Calculated properties

## Al1 Cu1 (space group R-3m)
PET-OMAD-S (machine-learned potential) results
volume per atom: 13.3 Å3/atom
experiment: Al1 Cu1 (C2/m): volume = 14.03 Å³/atom (diffraction)

## defect chalcopyrite ZnGa2Te4 (space group I-4)
PBEsol results
density: 5.734 g/cc
⟨dNN⟩: 2.635 angstrom
length of lattice vector a: 5.930 angstrom
c-axis lattice parameter: 11.78 angstrom
mean separation ⟨d⟩ between gallium and its 4 closest neighbors: 2.637 angstrom
experiment: density = 5.67 g/cm³ (defect chalcopyrite, structure uncertain), a = 5.937 Å (thiogallate)